Calculated properties

Compound & Space group & Case & Method & Remark & Static permittivity & experimental value \\
\hline
MgGa2Se3Te & P1 & -0.75% uniaxial strain along [010] & r2SCAN & - & 9 & - \\
Au3TaSe2Te2 & Cmm2 & - & PBEsol & doubtful & 10 & - \\
CsY2TlS4 (cesium yttrium thallium sulfide) & No. 187 & - & PBEsol & - & 15 & - \\
ordered Sc0.25In0.25Al0.5N & No. 12 & - & PBEsol & - & 31 & - \\
ordered Mg0.4Cd0.6Te & No. 119 & +2.4% uniaxial strain along [100] & r2SCAN & - & 9 & - \\
RbGaC2O6 & No. 148 & - & r2SCAN+D3(BJ) & - & 7 & - \\
Ca4LaB3O10 & Cm & at 5 GPa & r2SCAN & - & 10 & Ca4LaB3O10 (Cm) at ambient pressure: static permittivity = 9.87 (along a, free permittivity ε11) \\
ordered LaBr2I0.5Cl0.5 & No. 38 & - & r2SCAN+D4 & - & 9 & - \\
Ga2AlBN4 & P-42m & - & SOGGA & - & 10 & - \\
ordered CdSn0.5Si0.5P2 & No. 82 & +2.4% biaxial strain in the (110) plane & r2SCAN & doubtful & 14 & - \\
CdPbF6 (cadmium lead fluoride) & No. 148 & - & PBEsol & - & 7 & - \\
MgCaO2 & R3m & at 4 GPa & r2SCAN+D4 & - & 6 & - \\
ε-bismuth oxide & - & -1.5% biaxial strain in the (100) plane & r2SCAN & - & 26 & unstrained Bi2O3 (P21/c): static permittivity = 18.2 (298 K, at 2 MHz) \\
gamma-magnesium orthosilicate & - & +2% biaxial strain in the (110) plane & r2SCAN+D4 & - & 8 & unstrained Mg2SiO4 (forsterite, orthorhombic, Pnma): static permittivity = 6.2 \\
SrCaMo2O8 & I-4 & - & PBEsol & - & 11 & - \\
K2MgGeO4 & I-4 & - & r2SCAN+D3(BJ) & - & 8 & - \\
BeCdSnSiP4 & I-4 & - & PBEsol & - & 14 & - \\
BeCdZn2Se4 (beryllium cadmium zinc selenide) & No. 8 & - & r2SCAN & - & 10 & - \\
AgAlSeTe & No. 24 & - & r2SCAN & - & 9 & - \\
Sr2Nb2O7 & Cmc21 & - & PBEsol & - & 54 & static permittivity = 48 (at 10 kHz) \\
Sn3Pb5O12 & P1 & +1% biaxial strain in the (001) plane & r2SCAN & doubtful & 25 & - \\
Al2Se5 (aluminum selenide) & No. 87 & +0.5% biaxial strain in the (001) plane & r2SCAN+D3(BJ)-ATM & - & 22 & - \\
PtN2 & Pa-3 & +0.8% biaxial strain in the (001) plane & r2SCAN & - & 20 & - \\
SrLaAsS & No. 160 & - & PBEsol & doubtful & 23 & - \\